Simulation summary

When HfZrNbN₃ in P3̄m1 is calculated with DFT-PBEsol, the volume per atom is 11 Å³/atom.
When LiAlTi₂O₆ in Pmm2 is calculated with DFT-PBE, the volume per atom is 13 Å³/atom.
We ran DFT-PBEsol on TaNb₂PO₁₀ in P4mm and found that its volume per atom is 17 Å³/atom.
When TiV₂RuO₆ in R3 is calculated with DFT-r2SCAN, the volume per atom is 10 Å³/atom.
When TaAl₂ in P6₂22 is calculated with r2SCAN+SOC, the volume per atom is 17 Å³/atom.
When ordered CuIn₀.₅Al₀.₅O₂ in P6̄m2 (pressure: 2 GPa) is calculated with MACE-MPA-0 (machine-learned potential), the volume per atom is 12 Å³/atom.
We ran DFT-r2SCAN on GaAs (gallium arsenide) and found that its volume per atom is 23 Å³/atom. Experimentally, it has a volume of 22.59 Å³/atom (diffraction).
We ran CHGNet 0.3.0 (machine-learned potential) on hexagonal delafossite copper scandium oxide and found that its volume per atom is 13 Å³/atom. In the lab, it shows a volume of 12.77 Å³/atom (100 K, diffraction).
We ran DFT-PBE on Ta₃WC₄ in C2/m and found that its volume per atom is 11 Å³/atom.
We ran DFT-r2SCAN on LiIn in Pm3̄m and found that its volume per atom is 19 Å³/atom. In experiments on LiIn (Fd-3m), the volume is 19.53 Å³/atom (diffraction).
When PdPtGeSi in Pm is calculated with DFT-PBEsol, the volume per atom is 15 Å³/atom.
We ran GFN1-xTB (tight binding) on TiSi₅N₈ in I4̄ and found that its volume per atom is 10 Å³/atom.